Simulation summary

Measurements on Na2IrO3 (C2/m) find a = 5.43, b = 9.4, c = 5.61 Å (single crystal, single-crystal XRD, on the paper's own axes). According to DFT-PBEsol, Na2IrO3 (space group C2/m) (-2.4% [010] uniaxial strain) has a unit cell dimension a of 5.509 angstrom, a unit-cell edge length b of 9.210 angstrom, a unit cell dimension c of 5.576 angstrom, a calculated density of 7.109 g/cc, an average nearest-neighbour interatomic distance of 2.107 angstrom and a shortest center-to-vertex distance in the Ir coordination polyhedron of 2.022 angstrom.
At the r2SCAN+D3(BJ) level, NbMoS3Se (space group P3m1) (pressure: 6 GPa) shows a unit cell dimension a of 3.226 angstrom, a unit cell dimension c of 23.42 angstrom, a calculated density of 5.726 g/cc, an average nearest-neighbour interatomic distance of 2.433 angstrom, a shortest center-to-vertex distance in the S coordination polyhedron of 2.390 angstrom and a longest center-to-vertex distance in the S coordination polyhedron of 2.439 angstrom.
According to DFT-PBEsol, BaSrZr2O6 (space group P4/mmm) (+1% equibiaxial strain in (001)) has a unit cell dimension a of 4.204 angstrom, a unit cell dimension c of 8.284 angstrom, a calculated density of 5.710 g/cc, an average nearest-neighbour interatomic distance of 2.253 angstrom, a shortest center-to-vertex distance in the Sr coordination polyhedron of 2.913 angstrom and a longest center-to-vertex distance in the Sr coordination polyhedron of 2.972 angstrom.
At the DFT-r2SCAN level, Li5F3Cl2 (space group R-3m) shows a unit cell dimension a of 3.194 angstrom, a unit cell dimension c of 38.20 angstrom, a calculated density of 2.400 g/cc, an average nearest-neighbour interatomic distance of 2.195 angstrom, a shortest center-to-vertex distance in the Cl coordination polyhedron of 2.405 angstrom and a longest center-to-vertex distance in the Cl coordination polyhedron of 2.406 angstrom.
Experiment gives HfTiO4 (Pbcn) a density of 7.21 g/cm³. According to DFT-r2SCAN, HfTiO4 (space group P2/c) has a unit cell dimension a of 4.879 angstrom, a unit-cell edge length b of 5.157 angstrom, a unit cell dimension c of 5.007 angstrom, a calculated density of 7.710 g/cc, an average nearest-neighbour interatomic distance of 1.924 angstrom and a lattice angle β of the conventional cell of 96.91 °.
At the DFT (LDA) level, Si2GeN4 (space group P21/m) shows a unit cell dimension a of 7.701 angstrom, a unit-cell edge length b of 2.950 angstrom, a unit cell dimension c of 7.732 angstrom, a calculated density of 4.021 g/cc, an average nearest-neighbour interatomic distance of 1.740 angstrom and a lattice angle β of the conventional cell of 119.6 °.
According to DFT-PBE, TaNbMoSi6 (space group P2) has a unit cell dimension a of 4.735 angstrom, a unit-cell edge length b of 6.568 angstrom, a unit cell dimension c of 4.772 angstrom, a calculated density of 6.937 g/cc, an average nearest-neighbour interatomic distance of 2.564 angstrom and a lattice angle β of the conventional cell of 119.7 °.
At the DFT-r2SCAN level, NbWSi4 (space group C2/m) (-1% equibiaxial strain in (001)) shows a unit cell dimension a of 8.525 angstrom, a unit-cell edge length b of 3.208 angstrom, a unit cell dimension c of 6.526 angstrom, a calculated density of 7.800 g/cc, an average nearest-neighbour interatomic distance of 2.625 angstrom and a shortest center-to-vertex distance in the Si coordination polyhedron of 2.618 angstrom.
At the DFT-PBEsol level, Si5Ge3 (space group P-43m) (pressure: 1.5 GPa) shows a unit cell dimension a of 5.481 angstrom, a calculated density of 3.614 g/cc, an average nearest-neighbour interatomic distance of 2.362 angstrom, a shortest center-to-vertex distance in the Si coordination polyhedron of 2.350 angstrom, a longest center-to-vertex distance in the Si coordination polyhedron of 2.381 angstrom and a change in cell volume of -1.673 %.
According to PBE+U, MgNi4O6 (space group Cmcm) has a unit cell dimension a of 2.915 angstrom, a unit-cell edge length b of 9.745 angstrom and a unit cell dimension c of 14.71 angstrom.
When InS (Pnnm) at ambient pressure is measured, the density is 5.18 g/cm³. When InS (orthorhombic, Pnnm) is measured, a = 4.451, b = 10.65, c = 3.946 Å (single crystal, 275 K, single-crystal X-ray diffraction, on the paper's own axes). At the DFT-PBEsol level, orthorhombic InS (pressure: 2 GPa) shows a unit cell dimension a of 4.126 angstrom, a unit-cell edge length b of 10.73 angstrom, a unit cell dimension c of 3.925 angstrom, a calculated density of 5.612 g/cc, an average nearest-neighbour interatomic distance of 2.508 angstrom and a shortest center-to-vertex distance in the In coordination polyhedron of 2.508 angstrom.
At the PBE+U level, CsRb2EuBi4 (space group Cmcm) shows a unit cell dimension a of 7.199 angstrom, a unit-cell edge length b of 18.77 angstrom and a unit cell dimension c of 10.82 angstrom.
At the DFT-PBEsol level, SbTe4 (space group P4/mcc) (+0.8% equibiaxial strain in (001)) shows a unit cell dimension a of 6.390 angstrom, a unit cell dimension c of 7.600 angstrom, a calculated density of 6.765 g/cc, an average nearest-neighbour interatomic distance of 2.965 angstrom, a shortest center-to-vertex distance in the Sb coordination polyhedron of 3.212 angstrom and a longest center-to-vertex distance in the Sb coordination polyhedron of 3.212 angstrom.
Experimentally, unstrained SiC (21R, R3m) has a = 3.08, c = 52.89 Å. Experimentally, unstrained SiC (mixed 4H and 6H, P63mc) has a density of 3.21 g/cm³ (ceramic, sintered with 1.5 wt% C added, about 0.6 wt% O in powder). According to DFT-PBEsol, 21R-SiC (+1.5% [0001] uniaxial strain) has a unit cell dimension a of 3.077 angstrom, a unit cell dimension c of 53.69 angstrom, a calculated density of 3.177 g/cc, an average nearest-neighbour interatomic distance of 1.890 angstrom, a shortest center-to-vertex distance in the Si coordination polyhedron of 1.889 angstrom and a longest center-to-vertex distance in the Si coordination polyhedron of 1.915 angstrom.
In experiments on LaBr3 (P63/m), a = 7.965, c = 4.512 Å and the density is 5.1 g/cm³. At the DFT-PBEsol level, hexagonal LaBr3 shows a unit cell dimension a of 7.921 angstrom, a unit cell dimension c of 4.450 angstrom, a calculated density of 5.201 g/cc, an average nearest-neighbour interatomic distance of 3.063 angstrom, a shortest center-to-vertex distance in the Br coordination polyhedron of 3.063 angstrom and a longest center-to-vertex distance in the Br coordination polyhedron of 3.133 angstrom.
In the lab, unstrained NbN (P-6m2) shows a = 2.94, c = 2.79 Å (diffraction). In the lab, unstrained NbN (δ, cubic, Fm-3m) shows a density of 8.3 g/cm³. According to DFT-PBEsol, WC-type NbN (space group P-6m2) (+3% equibiaxial strain in (0001)) has a unit cell dimension a of 3.022 angstrom, a unit cell dimension c of 2.827 angstrom, a calculated density of 7.939 g/cc, an average nearest-neighbour interatomic distance of 2.246 angstrom, a shortest center-to-vertex distance in the Nb coordination polyhedron of 2.246 angstrom and a longest center-to-vertex distance in the Nb coordination polyhedron of 2.246 angstrom.